DFT results

iron vanadium oxide (FeVO₄) (space group Cmcm) was studied in DFT (r2SCAN) (remark: not the ground state), where its cell length a equals 5.627 Å, its unit-cell edge length b equals 8.251 Å, its cell length c equals 6.126 Å, its mass per unit volume equals 3.988 g cm⁻³, its mean nearest-neighbour (NN) spacing equals 1.755 Å and its mean interatomic distance between vanadium and its 4 nearest neighbouring atoms equals 1.723 Å. When FeVO4 (Cmcm) is measured, a = 5.628, b = 8.272, c = 6.112 Å (diffraction, on the paper's own axes). When FeVO4 (P-1) is measured, the density is 3.68 g/cm³.

Within DFT (PBEsol), Au_Ru in Ru₂NiAl₃ intermetallic (space group Cmmm) (under +0.75% of biaxial strain in the (001) plane, 25% Au) is found to have a cell length a of 4.130 Å, a unit-cell edge length b of 12.43 Å, a cell length c of 3.046 Å, a doped-site bond distance d_avg, averaged over the 14 nearest neighbours of 2.762 Å and a lattice volume change on a per-atom basis of 1.421 %.

zirconium molybdenum nitride (Zr₃MoN₄) (space group P6̄m2) was studied in DFT (PBE), where its cell length a equals 3.109 Å and its cell length c equals 11.06 Å.

Ti_Nb in yttrium niobium oxide (YNbO₄) (space group P2/c) (1 in 4) was studied in DFT (PBEsol), where its cell length a equals 5.059 Å, its unit-cell edge length b equals 5.379 Å, its cell length c equals 5.283 Å, its doped-site bond distance d_avg, averaged over the 4 nearest neighbours equals 1.880 Å and its lattice volume change on a per-atom basis equals -0.776 %.

Within DFT (PBEsol), ordered Sn₀.₂₅Ge₀.₇₅ (space group P3m1) is found to have a cell length a of 4.154 Å, a cell length c of 6.873 Å, a mass per unit volume of 5.442 g cm⁻³, a mean nearest-neighbour (NN) spacing of 2.511 Å and a shortest distance between non-H atoms of 2.468 Å.

Within DFT (PBE), S_P in sodium manganese phosphide (NaMnP) (space group P4/nmm) (12.5% S) is found to have a cell length a of 3.746 Å, a cell length c of 7.101 Å, a doped-site bond distance d_avg, averaged over the 4 nearest neighbours of 2.292 Å and a lattice volume change on a per-atom basis of -0.245 %.

lithium manganese oxide (LiMnO₂) (space group Fddd) was studied in DFT (PBEsol), where its cell length a equals 7.895 Å, its unit-cell edge length b equals 7.957 Å and its cell length c equals 9.173 Å.

Within DFT (PBEsol), ordered Sc₀.₁₂₅Ga₀.₁₂₅Al₀.₇₅N (space group C2/m) is found to have a cell length a of 9.215 Å, a unit-cell edge length b of 4.177 Å and a cell length c of 8.230 Å.

magnesium zinc oxide (MgZn₅O₆) (space group P3m1) was studied in DFT (r2SCAN), where its cell length a equals 3.246 Å and its cell length c equals 15.60 Å.

Ga₃AsN₂ (space group Cmc2₁) was studied in DFT (r2SCAN), where its cell length a equals 10.37 Å, its unit-cell edge length b equals 5.937 Å and its cell length c equals 5.601 Å.

Within DFT (PBE), Cs₂SnI₆ double perovskite is found to have a cell length a of 12.05 Å, a mass per unit volume of 4.353 g cm⁻³, a mean nearest-neighbour (NN) spacing of 3.211 Å and a shortest interatomic distance of 2.911 Å. Experiment gives Cs2SnI6 (Fm-3m) a = 11.67 Å.

Within DFT (PBE), Sn_Si (next to 1 Co and 3 Ni) in cobalt nickel silicide (CoNi₃Si₈) (space group Pmmm) (1 in 16) is found to have a cell length a of 3.873 Å, a unit-cell edge length b of 5.474 Å, a cell length c of 7.738 Å, a doped-site bond distance d_avg, averaged over the 4 nearest neighbours of 2.489 Å and a lattice volume change on a per-atom basis of 3.742 %.

Pb₃Se₂Te (space group I4/mmm) was studied in DFT (PBEsol), where its cell length a equals 4.407 Å, its cell length c equals 18.64 Å, its mass per unit volume equals 8.322 g cm⁻³, its mean nearest-neighbour (NN) spacing equals 3.052 Å and its shortest interatomic distance equals 3.027 Å.

HfNbGa₄ intermetallic (space group Pmmm) was studied in DFT (PBE), where its cell length a equals 2.926 Å, its unit-cell edge length b equals 4.071 Å and its cell length c equals 8.745 Å.

Within DFT (PBEsol), Ga substituting for Zn (site 3 of 4) in MgZn7O8 (space group Amm2) (1 in 14) is found to have a cell length a of 3.232 Å, a unit-cell edge length b of 12.90 Å, a cell length c of 9.107 Å, a doped-site bond distance d_avg, averaged over the 4 nearest neighbours of 1.887 Å and a lattice volume change on a per-atom basis of 0.733 %.

Within DFT (PBEsol), InGaNSb (space group R3m) is found to have a cell length a of 3.877 Å, a cell length c of 19.77 Å, a mass per unit volume of 6.200 g cm⁻³, a mean nearest-neighbour (NN) spacing of 2.181 Å and a shortest interatomic distance of 1.928 Å.